With PBE+D3(BJ), we obtain for a sheet of WSeTe (two layers, parallel, Te over Se) a binding energy of the two layers of 0.382 J/m².
With PBE, we obtain for ordered Sc0.25Al0.25In0.5N (space group P2/m) (1/1 superlattice) a density of 6.434 g/cm³, a mean distance to the nearest neighbour of 2.205 Å, a lattice constant a of 5.525 Å, a lattice constant b of 3.202 Å, a lattice constant c of 5.532 Å and a β of the conventional cell of 109.4 °.
With MACE-MPA-0 (machine-learned potential), we obtain for AlCuNi (space group I4mm) a formation energy of -0.36 eV/atom.
With PBEsol+D3, we obtain for a 2D sheet of ordered In0.5Ga0.5Te (180°-twisted bilayer with Te in the hollow position) (remark: doubtful) an electron affinity of 4.17 eV.
Calculations on ordered Ta0.5Nb0.5SF2 (space group P4/mmm) (1/1 superlattice) with PBE yield a calculated band gap of 0.00 eV.
With PBEsol, we obtain for CaLa (space group P4/nmm) (2 + 2 superlattice) a calculated band gap of 0.00 eV.
Calculations on a 2D sheet of ordered GaSe0.5S0.5 (180°-twisted bilayer with S in the hollow position) with HSE06@PBE (remark: doubtful) yield an ionization energy of 5.85 eV.
Calculations on ordered ZrTaSi1.5Ge0.5 (space group Pm) with PBE yield a mean distance from Zr to its 11 nearest neighbours of 2.938 Å.
With MACE-MPA-0 (machine-learned potential), we obtain for PdNiGe2 (space group Pmn2_1) (2/2 superlattice) a bulk modulus of 116 GPa.
Calculations on Ag (space group Fm-3m) with PBEsol yield a volume of 16.6 Å³/atom. Measurements on it find a volume of 17.06 Å³/atom (diffraction).
Calculations on HCdOBr (space group P6_3mc) with LDA (remark: doubtful: it includes the strain energy of another functional's geometry) yield a formation energy of -1.25 eV/atom.
Calculations on a 2D sheet of ScSbSe2Te (bilayer, parallel stacking, Te over Sb) with revTPSS (remark: doubtful) yield a work function of 3.88 eV.
Calculations on VTaCN (space group Pmn2_1) (1/1 superlattice) with PBEsol yield a formation energy of -0.75 eV/atom.
Calculations on ordered PdSi0.5Ge0.5 (space group P2_1/c) (2/2 superlattice) with r2SCAN yield a mean distance from Ge to its 8 nearest neighbours of 2.670 Å and a mean distance from Si to its 8 nearest neighbours of 2.582 Å.
Calculations on LuCsS2 (space group R-3m) with LAK yield a hole mass (harmonic mean over directions) of 0.598 m_e.
With PBEsol, we obtain for Al2In2ScYN6 (space group P3m1) (2/2 superlattice) a volume of 11.2 Å³/atom.
With mBJ, we obtain for ordered Mg0.5Zn0.5Te (space group P-4m2) a hole mass (harmonic mean over directions) of 0.421 m_e.
Calculations on PbSnCSi (space group Pm) (4/4 superlattice) with r2SCAN yield a volume of 22.7 Å³/atom.
With PBE, we obtain for ordered Ti2PI0.5Br0.5 (space group P-6m2) (1/1 superlattice) a density of states within about 0.4 eV of the Fermi level of 0.620 states/eV per atom, a shear modulus (Hill average) of 53.88 GPa, a Young's modulus (Hill average) of 133.0 GPa, an elastic constant C11 of 140.5 GPa, an elastic constant C12 of 59.93 GPa and an elastic constant C13 of 45.33 GPa.
Calculations on AlHf2AsTe2 (space group P-4m2) with PET-OMat-S (machine-learned potential) yield a bulk modulus of 48 GPa.
With PBEsol, we obtain for MoReW6 (space group P2/m) (2/2 superlattice) a density of 18.54 g/cm³, a mean distance to the nearest neighbour of 2.710 Å, a lattice constant a of 2.722 Å, a lattice constant b of 4.444 Å, a lattice constant c of 20.53 Å and a β of the conventional cell of 92.53 °.
With Stillinger-Weber (force field), we obtain for ordered Cd0.5Hg0.5S0.75Se0.25 (space group Amm2) (1/1 superlattice) a bulk modulus of 61 GPa.
Calculations on antifluorite Na2Se (space group Fm-3m) with HSE06 yield a calculated band gap of 2.80 eV.
Calculations on CoFeSb2PS (space group Pm) (2/2 superlattice) with PET-OMat-S (machine-learned potential) yield a volume of 17.0 Å³/atom.
Calculations on LaScAg2O4 (space group P2/m) (1 + 1 superlattice) with SevenNet-0 (machine-learned potential) yield a volume of 16.9 Å³/atom.
With r2SCAN, we obtain for AgCu3Ni2AlSn (space group Pmm2) (2 + 2 superlattice) a density of 8.709 g/cm³, a mean distance to the nearest neighbour of 2.576 Å, a lattice constant a of 3.878 Å, a lattice constant b of 3.890 Å, a lattice constant c of 14.20 Å and a mean distance from Sn to its 12 nearest neighbours of 2.719 Å.
Calculations on BeBrCl (space group Pccm) (2/2 superlattice) with HSE06@PBE yield a calculated band gap of 6.69 eV.
Calculations on ordered WSSe0.75Te0.25 (space group Pm) with LDA yield a mean electron effective mass of 0.47 m_e.
Calculations on SnSi2 (space group Imma) with GFN1-xTB (tight binding) yield a volume of 24.7 Å³/atom.
Calculations on PtSrAs (space group P6_3/mmc) with PET-OMAD-S (machine-learned potential) yield a volume of 23.2 Å³/atom.
With LDA, we obtain for SnHfBaSrO6 (space group P4mm) (1/1 superlattice) a volume of 13.5 Å³/atom.
Calculations on ordered Li2InSb0.5As0.5 (space group P4/mmm) (1/1 superlattice) with PET-OMAD-S (machine-learned potential) (remark: doubtful: it relaxed to a cell whose proportions differ from the given one's by over 8%) yield a volume of 18.4 Å³/atom.